First-principles data

orthorhombic Y4TeS2 in Cmcm by r2SCAN+rVV10 -> shear modulus μ 22 GPa, elastic modulus (E) 62 GPa
scheelite-type RbIO4 by r²SCAN -> shear modulus μ 11 GPa, elastic modulus (E) 28 GPa
tetragonal SnBa3O5 in I4/mcm by r²SCAN -> shear modulus μ 36 GPa, elastic modulus (E) 91 GPa
orthorhombic MnCaNaO4 in Cmcm by r2SCAN+U -> shear modulus μ 35 GPa, elastic modulus (E) 92 GPa
orthorhombic FeTb2C4 in Ibam by r2SCAN+rVV10 -> shear modulus μ 70 GPa, elastic modulus (E) 183 GPa
monoclinic IrHf in P2_1/m by r²SCAN -> shear modulus μ 62 GPa, elastic modulus (E) 169 GPa
perovskite NiGdO3 in Pnma by r2SCAN+U -> shear modulus μ 82 GPa, elastic modulus (E) 215 GPa
La2Zr2O7 in Fd-3m by r²SCAN -> shear modulus μ 89 GPa, elastic modulus (E) 228 GPa [experimental value: shear modulus = 94.2 GPa (pyrochlore, ceramic, 298 K, fully dense value, ultrasonic pulse-echo), Young's modulus = 204.6 GPa (polycrystal, 98.75% dense, ultrasonic reflection)]
post-perovskite MgSiO3 by r²SCAN -> shear modulus μ 130 GPa, elastic modulus (E) 326 GPa [experimental value: MgSiO3 (enstatite, orthorhombic pyroxene): shear modulus = 75.7 GPa (298 K, isotropic average); MgSiO3 (phase not stated): Young's modulus = 90 GPa (ceramic)]
hexagonal In3Ti4 in P6_3/m by r²SCAN -> shear modulus μ 43 GPa, elastic modulus (E) 111 GPa
MgZn3S4 in P-43m by r2SCAN+rVV10 -> shear modulus μ 30 GPa, elastic modulus (E) 79 GPa
tetragonal SnSr3Cl8 in I4/mmm by r²SCAN -> shear modulus μ 14 GPa, elastic modulus (E) 37 GPa
hexagonal Ni5Ge2 in P6_3cm by PBEsol -> shear modulus μ 52 GPa, elastic modulus (E) 143 GPa
monoclinic Sn4Ca3SrO12 in Pm by r2SCAN+rVV10 -> shear modulus μ 88 GPa, elastic modulus (E) 226 GPa
tetragonal In3Pd12Ta in P4/mmm by r²SCAN -> shear modulus μ 64 GPa, elastic modulus (E) 170 GPa
cubic Ga2Ca3Si3O12 in Ia-3d by r2SCAN+rVV10 -> shear modulus μ 95 GPa, elastic modulus (E) 240 GPa
hexagonal Ti4InN3 in P6_3/mmc by r²SCAN -> shear modulus μ 143 GPa, elastic modulus (E) 348 GPa
cubic Os4Zr11 in Fm-3m by r²SCAN -> shear modulus μ 42 GPa, elastic modulus (E) 116 GPa
tetragonal AgCuY2 in P4/mmm by r²SCAN -> shear modulus μ 32 GPa, elastic modulus (E) 84 GPa
triclinic Ag19Cu21 in P1 by r²SCAN -> shear modulus μ 35 GPa, elastic modulus (E) 95 GPa
Mg3MoO6 in R3 by r2SCAN+rVV10 -> shear modulus μ 82 GPa, elastic modulus (E) 209 GPa
BaSrNiWO6 in P4/nmm by r2SCAN+U -> shear modulus μ 80 GPa, elastic modulus (E) 203 GPa
TbNiSi2 in Cmcm by r²SCAN -> shear modulus μ 74 GPa, elastic modulus (E) 187 GPa
orthorhombic FeMoB in Pnma by r²SCAN -> shear modulus μ 166 GPa, elastic modulus (E) 412 GPa
orthorhombic TaInO4 in Cmmm by r²SCAN -> shear modulus μ 86 GPa, elastic modulus (E) 226 GPa
tetragonal BeMgSi2As4 in I-4 by r2SCAN+rVV10 -> shear modulus μ 43 GPa, elastic modulus (E) 109 GPa
triclinic HgS2O7 in P-1 by r²SCAN -> shear modulus μ 8 GPa, elastic modulus (E) 20 GPa
tetragonal Fe8Ba6S15 in I4/m by r2SCAN+rVV10 -> shear modulus μ 26 GPa, elastic modulus (E) 66 GPa
cubic AlTi3C in Pm-3m by r²SCAN -> shear modulus μ 109 GPa, elastic modulus (E) 266 GPa [experimental value: shear modulus = 83.4 GPa (powder), Young's modulus = 208.9 GPa (powder)]
orthorhombic NiSr2LiN2 in Pmmm by r²SCAN -> shear modulus μ 37 GPa, elastic modulus (E) 95 GPa
hexagonal Fe3MnNb2 in P6_3/mmc by PBEsol -> shear modulus μ 117 GPa, elastic modulus (E) 302 GPa
orthorhombic Zr6CdN4 in Cmcm by r2SCAN+rVV10 -> shear modulus μ 102 GPa, elastic modulus (E) 260 GPa